First-principles data

compound, space group, case, method, remark, largest local magnetic moment (spin contribution) [μ_B], measured
monoclinic MnPS₃, "C2/m, #12", -, TPSS, -, 4.252, "ordered moment 4.43 μB (for Mn, by neutron diffraction)"
(010) monoclinic MnSbS₂Br surface, "C2/m, #12", 3.8-Å-thick slab, GGA-PBEsol, -, 4.333, -
BiSbSeTe₂, -, "point defect Pb_{Bi} in a sheet, 1-in-4 replacement", r2SCAN meta-GGA, -, 0.094, -
tetragonal WO₃, "P4/mmm, #123", "neutral point defect Wᵢ, (001)-oriented, in-plane biaxial strain of -0.5%, supercell size 32 atoms", GGA-PBEsol, -, 1.820, -
hexagonal LiMnF₃, "P6₃22, #182", "neutral point defect Fᵢ, simulation box of 30 atoms", GGA-PBE, "not the ground state; doubtful: differences from other cells or methods may come from unequal k-meshes, smearings or other settings", 3.850, -
willemite-II Si₃N₄, -, "neutral point defect v_{Si}, simulation box of 28 atoms", GGA-PBEsol, doubtful, 0.435, -
EuAg2Au3, P6/mmm, -, r2SCAN meta-GGA, -, 6.571, -
RbGdSe2, R-3m, -, GGA-PBEsol, -, 6.775, -
monoclinic TiIrBr₆, "C2, #5", "nanosheet, 1L", DFT-LDA, -, 0.742, -
rhombohedral MnNiTi₂O₆, "R3, #146", -, rev-vdW-DF2, -, 4.189, -
monoclinic ZrTi₃Cr₂N₆, "P2/m, #10", -, HSE06 hybrid DFT, doubtful, 2.562, -
monoclinic TiHf₂NbO₈, "C2/m, #12", -, r2SCAN meta-GGA, -, 0.634, -
orthorhombic MnSiN₂, "Pna2₁, #33", -, DFT-LDA, -, 4.395, -
InAlN2, R-3m, "neutral In vacancy, 28-atom cell", GGA-PBEsol, -, 0.077, -
monoclinic GeSiN₂O, "Cm, #8", "point defect Ga_{Si}, 1-in-6 replacement", GGA-PBEsol, -, 0.150, -
(11-20) rhombohedral CdMnSe₂ surface, "R3m, #160", 8.6-Å-thick slab, GGA-PBE, -, 4.323, -